First-principles data

Li4UO5 (I4/m), +0.75% biaxial strain in the (001) plane | r2SCAN | length of lattice vector a 6.740 angstrom | lattice parameter c 4.422 angstrom | mass density 5.717 g cm⁻³ | average distance from each atom to its closest neighbor 2.036 angstrom | shortest U–neighbor distance in the first coordination shell 2.022 angstrom | distance from uranium to the furthest atom in its first coordination sphere 2.211 angstrom [observed: unstrained Li4UO5 (I4/m): a = 6.72, c = 4.451 Å (298 K, powder X-ray diffraction)]
Sr2ScNbO6 (Fm-3m, cubic) | PBEsol | average electron effective mass 0.57 m_e
C14H18Br2At2N2 (P-1, triclinic), -0.75% strain applied along the [100] axis | PET-MAD-S 1.6 (machine-learned potential) | atomic volume 13.8 Å³ per atom
CoAl2SO8 (Cmmm, orthorhombic) | MS1 | net magnetization 0.08 μB per atom
Cd2Hg2SeTe3 (P3m1, trigonal) | r2SCAN | ΔEf -0.38 eV per atom
Li2BaGeSTeSe2 (Cm, monoclinic) | r2SCAN | average electron effective mass 0.40 m_e
Al4Si2SeS (Aem2) | r2SCAN | average electron effective mass 0.30 m_e
Co3Ga2Al2 (R-3m) | MS2 | average DOS within approximately ±0.2 eV of the Fermi level 0.728 states/eV per atom
InScN2 (P3m1) | SevenNet-l3i5 (machine-learned potential) | atomic volume 14.4 Å³ per atom
KLuTe2 (P63/mmc) | BEEF-vdW (remark: without LO-TO splitting) | maximum zone-center phonon frequency (no LO-TO splitting) 158 1/cm
Ag2CuAsSe4 (Ama2, orthorhombic) | LDA | average DOS within approximately ±0.4 eV of the Fermi level 0.537 states/eV per atom
Ti2Nb2RuAl7 (Imm2, orthorhombic) | PBEsol | ΔEf -0.40 eV per atom